Simulation summary

Ga6N5P (P3m1) was studied in PBEsol, where its theoretical bandgap equals 0.00 eV.

YAlO<sub>3</sub> (yttrium aluminum oxide) (Cm, no. 8) was studied in PBE, where its atomic volume equals 12.7 Å^3/atom. When YAlO3 (P63/mmc) is measured, the volume is 12.34 Å³/atom (diffraction).

Within r²SCAN, ordered Nb<sub>0.75</sub>Ta<sub>0.25</sub>O<sub>2</sub> (C222, no. 21) (under 8 GPa pressure) is found to have a theoretical bandgap of 0.00 eV.

Within PBEsol, Sb<sub>2</sub>GaP<sub>3</sub> (Imm2, no. 44) is found to have an atomic volume of 21.2 Å^3/atom.

Within LAK, CaIrS<sub>2</sub>O (Cmcm, no. 63) (under 10 GPa pressure) is found to have a theoretical bandgap of 0.00 eV.

ZrO2 (Pca21) (-1% biaxial strain in the (001) plane) was studied in LDA (VWN), where its theoretical bandgap equals 3.80 eV. In experiments on unstrained ZrO2 (phase not stated), the band gap is 5.8 eV (indirect).

Within PBEsol, a sheet of ZrSnSe4 (+4.8% uniaxial strain in its plane, at right angles to a shortest lattice vector, other dimensions held) is found to have a WF of 5.85 eV.

Within PBEsol, In2AsAl2N5 (R3m) is found to have a theoretical bandgap of 0.00 eV.